Computed values

With rVV10, we obtain for LuBrI2 (P21/m) (+1.5% biaxial strain in the (010) plane) (remark: without LO-TO splitting) a highest optical phonon frequency at Γ of 156 cm^-1.
Calculations on SrMn2Cl6 (strontium manganese chloride) (P-31m) with HSE06 (remark: without LO-TO splitting) yield a highest optical phonon frequency at Γ of 250 cm^-1.
Calculations on HfRuTiSi2 (hafnium ruthenium titanium silicide) (I-4m2) (with the lattice vectors of HfRuNiSi2) with MACE-MPA-0 (machine-learned potential) (remark: without LO-TO splitting) yield a highest optical phonon frequency at Γ of 640 cm^-1.
With MACE-MPA-0 (machine-learned potential), we obtain for SrPb5Te6 (strontium lead telluride) (C2/m) (remark: without LO-TO splitting) a highest optical phonon frequency at Γ of 113 cm^-1.
Calculations on V2CGe (R3m) with SevenNet-0 (machine-learned potential) (remark: without LO-TO splitting) yield a highest optical phonon frequency at Γ of 512 cm^-1.
Calculations on intermetallic Co2CuAl (Fm-3m) (with the lattice vectors of Rh2CuAl) with r2SCAN (remark: doubtful; without LO-TO splitting) yield a highest optical phonon frequency at Γ of 263 cm^-1.
With PBEsol, we obtain for NbCoNiSi2 (niobium cobalt nickel silicide) (I-4m2) (remark: without LO-TO splitting) a highest optical phonon frequency at Γ of 553 cm^-1.
With HSE06, we obtain for Sc2SbO2 (I4/mmm) (remark: without LO-TO splitting) a highest optical phonon frequency at Γ of 609 cm^-1.
Calculations on δ-Al3Pd2 with MACE-MPA-0 (machine-learned potential) (remark: without LO-TO splitting) yield a highest optical phonon frequency at Γ of 314 cm^-1.
With MACE-MPA-0 (machine-learned potential), we obtain for KSc2NbO6 (potassium scandium niobium oxide) (C2/m) (remark: without LO-TO splitting) a highest optical phonon frequency at Γ of 755 cm^-1.
With HSE06, we obtain for Sc2PN (P4/mmm) (remark: without LO-TO splitting) a highest optical phonon frequency at Γ of 450 cm^-1.
With LDA, we obtain for K2SiH6 (P-3m1) (remark: without LO-TO splitting) a highest optical phonon frequency at Γ of 1765 cm^-1. When K2SiH6 (Fm-3m) is measured, the highest zone-centre phonon is 1739 cm⁻¹ (powder, Raman).
With PBEsol, we obtain for Sr2Pt3Ge (strontium platinum germanide) (R-3m) (remark: without LO-TO splitting) a highest optical phonon frequency at Γ of 192 cm^-1.
With r2SCAN+D3(BJ), we obtain for orthorhombic InS (remark: without LO-TO splitting) a highest optical phonon frequency at Γ of 338 cm^-1. In the lab, InS (Pnnm) shows a highest zone-centre phonon of 317.6 cm⁻¹ (single crystal, 300 K, Raman scattering).
With r2SCAN, we obtain for intermetallic NbFePt2 (P4/mmm) (with the lattice vectors of NbZnPt2) (remark: without LO-TO splitting) a highest optical phonon frequency at Γ of 166 cm^-1.
With PET-OMat-S (machine-learned potential), we obtain for intermetallic RuPdNi2 (P4/mmm) (with the lattice vectors of MnPdNi2) (remark: without LO-TO splitting) a highest optical phonon frequency at Γ of 244 cm^-1.
Calculations on cubic BAs (under biaxial strain of +2% in the (110) plane, other dimensions fixed) with GFN1-xTB (tight binding) (remark: without LO-TO splitting) yield a highest optical phonon frequency at Γ of 678 cm^-1. Measurements on unstrained BAs (zinc blende, F-43m) find a highest zone-centre phonon of 698 cm⁻¹ (single crystal, 294 K, Raman spectroscopy).
Calculations on open-framework Si (Si24) (Cmcm) (+1% biaxial strain in the (010) plane, other dimensions held) with EDIP (force field) (remark: without LO-TO splitting) yield a highest optical phonon frequency at Γ of 592 cm^-1. In experiments on unstrained Si (diamond cubic, Fd-3m), the highest zone-centre phonon is 520 cm⁻¹ (single crystal, micro-Raman).
With MACE-MPA-0 (machine-learned potential), we obtain for Cu2GeS2Se (Imm2) ((001) in-plane biaxial strain of +0.5%) (remark: without LO-TO splitting) a highest optical phonon frequency at Γ of 325 cm^-1.
With r2SCAN, we obtain for ordered Hg0.2Zn0.8Te (I-4m2) (+3.6% [100]/[001] shear strain) (remark: without LO-TO splitting) a highest optical phonon frequency at Γ of 194 cm^-1.
With PBEsol, we obtain for hexagonal InN (-1.6% [11-20] uniaxial strain) (remark: without LO-TO splitting) a highest optical phonon frequency at Γ of 567 cm^-1. In the lab, InN (F-43m) shows a highest zone-centre phonon of 457 cm⁻¹ (film, Raman scattering).
Calculations on SiC (Cmmm) with LDA (remark: doubtful: the k-mesh, or the interpolation on it, may be too coarse; without LO-TO splitting) yield a highest optical phonon frequency at Γ of 1455 cm^-1. Experimentally, SiC (3C (zinc blende), F-43m) has a highest zone-centre phonon of 797.5 cm⁻¹ (292 K, FTIR reflectance).
Calculations on TaNbAs4 (Cm) (+1.5% uniaxial strain along [001]) with PBEsol (remark: without LO-TO splitting) yield a highest optical phonon frequency at Γ of 283 cm^-1.
Calculations on RhGaS (rhodium gallium sulfide) (Pmn21) (+1% [010] uniaxial strain) with PET-MAD-S 1.6 (machine-learned potential) (remark: without LO-TO splitting) yield a highest optical phonon frequency at Γ of 389 cm^-1.
Calculations on YAu2Si2 (yttrium gold silicide) (I4/mmm) (+6.75% [110]/[001] shear strain) with GAM (remark: without LO-TO splitting) yield a highest optical phonon frequency at Γ of 517 cm^-1.
With PBEsol, we obtain for intermetallic MgIr3 (Imm2) (under biaxial strain of -2.25% in the (001) plane, other dimensions fixed) (remark: without LO-TO splitting) a highest optical phonon frequency at Γ of 384 cm^-1.
Calculations on IrCoTa2Zr2Si4 (C222) with MACE-MPA-0 (machine-learned potential) (remark: without LO-TO splitting) yield a highest optical phonon frequency at Γ of 492 cm^-1.
Calculations on CuGePS (R3m) (+2.25% [1-100]/[11-20] shear strain) with PET-OMAD-S (machine-learned potential) (remark: without LO-TO splitting) yield a highest optical phonon frequency at Γ of 398 cm^-1.
With PBEsol, we obtain for intermetallic ZrAuAl (P63/mmc) (-3% [11-20] uniaxial strain) (remark: without LO-TO splitting) a highest optical phonon frequency at Γ of 345 cm^-1.
With HSE12s, we obtain for intermetallic LaCo2Al (R-3m) (remark: without LO-TO splitting) a highest optical phonon frequency at Γ of 306 cm^-1.
Calculations on ZnFeSb (zinc iron antimonide) (P4/nmm) (with the lattice vectors of CuFeSb) with PET-OMat-S (machine-learned potential) (remark: without LO-TO splitting) yield a highest optical phonon frequency at Γ of 233 cm^-1.
Calculations on MgTiIrGa (F-43m) with r2SCAN (remark: without LO-TO splitting) yield a highest optical phonon frequency at Γ of 341 cm^-1.